{"formula": "Zr3InN", "sg": "Pm-3m", "xc": "MACE-MPA-0 (machine-learned potential)", "mean atomic volume [Å³ per atom]": 18.4}
{"formula": "Cs2MgSiS4", "sg": "I-42m", "xc": "PET-OMAD-S (machine-learned potential)", "mean atomic volume [Å³ per atom]": 27.2}
{"formula": "LiAg4F5", "sg": "I4/m", "xc": "PBEsol", "mean atomic volume [Å³ per atom]": 12.4}
{"formula": "BeHg3TeS3", "sg": "R3m", "case": "-0.8% uniaxial strain along [1-100]", "xc": "mBEEF", "mean atomic volume [Å³ per atom]": 25.0}
{"formula": "body-centered tetragonal In", "xc": "PBEsol", "remark": "doubtful", "nearest-neighbor distance averaged over all atoms [Å]": 3.238}
{"formula": "In3GaP3As", "sg": "Amm2", "case": "+2% biaxial strain in the (001) plane", "xc": "HSE06", "a [Å]": 4.217, "unit cell dimension b [Å]": 8.421, "c lattice constant [Å]": 11.47, "ρ_calc [g cm⁻³]": 4.745, "nearest-neighbor distance averaged over all atoms [Å]": 2.491, "minimum distance from Ga to its nearest neighbors [Å]": 2.415}
{"formula": "LiZrPtGa", "sg": "F-43m", "case": "+1.5% biaxial strain in the (001) plane", "xc": "PBEsol", "frequency of the lowest Γ-point optical mode (negative values denote imaginary frequencies) [cm-1]": 151.2}
{"formula": "TaNbInC", "sg": "P-6m2", "xc": "rev-vdW-DF2", "formation energy from the elements [eV/atom]": -0.47}
{"formula": "In2Ga2N3As", "sg": "P3m1", "xc": "r²SCAN", "remark": "without LO-TO splitting", "ω_max(Γ) [cm-1]": 630}
{"formula": "LaNiGe", "sg": "I41md", "case": "on the lattice of LaIrGe", "xc": "PBEsol", "D(E) averaged from about 0.2 eV below to about 0.2 eV above E_F [states/eV per atom]": 0.816, "orientationally averaged unscreened plasma frequency [eV]": 2.563, "ω_p (basal plane) [eV]": 2.764, "ħω_p,c [eV]": 2.105, "direction-averaged ρλ [10⁻¹⁶ Ω m²]": 21.27, "basal-plane resistivity scaling figure of merit (ρ_0λ) [10⁻¹⁶ Ω m²]": 17.57}
{"formula": "SrCuBr4", "sg": "I4/mcm", "xc": "PBEsol+SOC", "D(E) averaged from about 0.4 eV below to about 0.4 eV above E_F [states/eV per atom]": 0.374, "largest single-site spin moment (m_max) [μB]": 0.289, "largest single-atom μ_orb (magnitude) [μB]": 0.008}
{"formula": "SnSe", "sg": "Fmm2", "case": "at 4 GPa", "xc": "rVV10", "mean atomic volume [Å³ per atom]": 27.1, "lab value": "SnSe (Fm-3m) at ambient pressure: volume = 27.27 Å³/atom (diffraction)"}
{"formula": "Zn2SnGeN4", "sg": "I-4", "case": "+0.5% uniaxial strain along [001]", "xc": "PBEsol", "remark": "without LO-TO splitting", "ω_max(Γ) [cm-1]": 697}
{"formula": "CrB-type TaB", "xc": "revTPSS", "D(E) averaged from about 0.2 eV below to about 0.2 eV above E_F [states/eV per atom]": 0.212, "avg. Fermi velocity v_F [10⁵ m/s]": 6.605}
{"formula": "CsCl-type CsBr", "xc": "r²SCAN", "G_H [GPa]": 9.39, "VRH-averaged elastic modulus E [GPa]": 23.46, "elastic stiffness c11 [GPa]": 30.64, "elastic stiffness c12 [GPa]": 8.04, "elastic stiffness c44 [GPa]": 8.30, "lab value": "shear modulus = 8.6 GPa, Young's modulus = 22.2 GPa (polycrystal, 300 K, Hill average computed from single-crystal elastic constants), C11 = 30 GPa (single crystal, 298 K, adiabatic), C12 = 8.4 GPa (CsCl type, single crystal, 298 K), C44 = 7.5 GPa (single crystal, 293 K, ultrasonic)"}
{"formula": "RbCdSbBr3Cl3", "sg": "P1", "case": "+1.6% uniaxial strain along [100], other dimensions held", "xc": "HSE06", "theoretical band-gap energy [eV]": 3.96}
{"formula": "KMgCuS2", "sg": "P2/c", "xc": "SevenNet-0 (machine-learned potential)", "remark": "without LO-TO splitting", "ω_max(Γ) [cm-1]": 392}
{"formula": "Hg2GePbBi4", "sg": "I-4", "xc": "r²SCAN", "theoretical band-gap energy [eV]": 0.00}
{"formula": "TaNbCN", "sg": "Pmn21", "xc": "rev-vdW-DF2", "D(E) averaged from about 0.2 eV below to about 0.2 eV above E_F [states/eV per atom]": 0.357}
{"formula": "Ni4BP", "sg": "P4/mmm", "xc": "SevenNet-l3i5 (machine-learned potential)", "compression modulus [GPa]": 191}
{"formula": "ZrNi6Al", "sg": "P4/mmm", "case": "at 16 GPa", "xc": "EAM (force field)", "mean atomic volume [Å³ per atom]": 11.4}
{"formula": "LaSbO4", "sg": "I41/a", "xc": "PBEsol", "static k value": 21.9}
{"formula": "Sn2ZrF8", "sg": "C2/m", "case": "+1.2% biaxial strain in the (001) plane", "xc": "rVV10", "a [Å]": 10.50, "unit cell dimension b [Å]": 7.793, "c lattice constant [Å]": 4.906, "ρ_calc [g cm⁻³]": 4.201, "nearest-neighbor distance averaged over all atoms [Å]": 2.106, "minimum distance from Sn to its nearest neighbors [Å]": 2.223}
{"formula": "CaCo2SiSb", "sg": "I4mm", "xc": "PBEsol", "frequency of the lowest Γ-point optical mode (negative values denote imaginary frequencies) [cm-1]": 147.4}